Simulation summary

In experiments on SiC (8-layer polytype, P63mc), the size of the birefringence is 0.0377 (doped, at 584 nm, interference fringes in a prism). In experiments on SiC (phase not stated) at ambient pressure, the refractive index is 2.65 (powder). In experiments on SiC (α) at ambient pressure, the electronic permittivity is 6.7 (from n squared). r2SCAN gives 8H-silicon carbide (P = 6 GPa) a lowest q = 0 optical phonon frequency ν$_{opt}$ (minus sign if imaginary) of 115.3 cm-1, an orientationally averaged electronic relative permittivity ε$_r$,∞ of 6.532, a long-wavelength index of refraction (isotropic average) of 2.556 and a refractive index difference n$_e$ − n$_o$ of 0.031. PET-OMat-S (machine-learned potential) predicts that the potassium silver zirconium selenide KAg$_3$ZrSe$_4$ (P$\bar{4}$3m) has a lowest q = 0 optical phonon frequency ν$_{opt}$ (minus sign if imaginary) of 38.40 cm-1. MACE-MPA-0 (machine-learned potential) predicts that Al$_3$Pt intermetallic (Pm$\bar{3}$m) has a lowest q = 0 optical phonon frequency ν$_{opt}$ (minus sign if imaginary) of 84.19 cm-1. EAM (force field) predicts that Ta$_3$Cu$_2$Al$_3$ intermetallic (P3m1) has a lowest q = 0 optical phonon frequency ν$_{opt}$ (minus sign if imaginary) of 45.39 cm-1. MACE-MPA-0 (machine-learned potential) gives the sodium vanadium chloride NaVCl$_3$ (P6$_3$/mmc) (remark: not the ground state) a lowest q = 0 optical phonon frequency ν$_{opt}$ (minus sign if imaginary) of -91.58 cm-1. Stillinger-Weber (force field) predicts that Cd2Hg2ZnSe5 (Cm) (-0.75% biaxial strain in the (001) plane) has a lowest q = 0 optical phonon frequency ν$_{opt}$ (minus sign if imaginary) of 52.75 cm-1. PBEsol gives AgCuAl intermetallic (P$\bar{3}$m1) a lowest q = 0 optical phonon frequency ν$_{opt}$ (minus sign if imaginary) of 70.82 cm-1. HISS predicts that SrCu$_2$SiS$_4$ (I$\bar{4}$2m) (+3.6% biaxial strain parallel to (001)) has a lowest q = 0 optical phonon frequency ν$_{opt}$ (minus sign if imaginary) of 38.74 cm-1.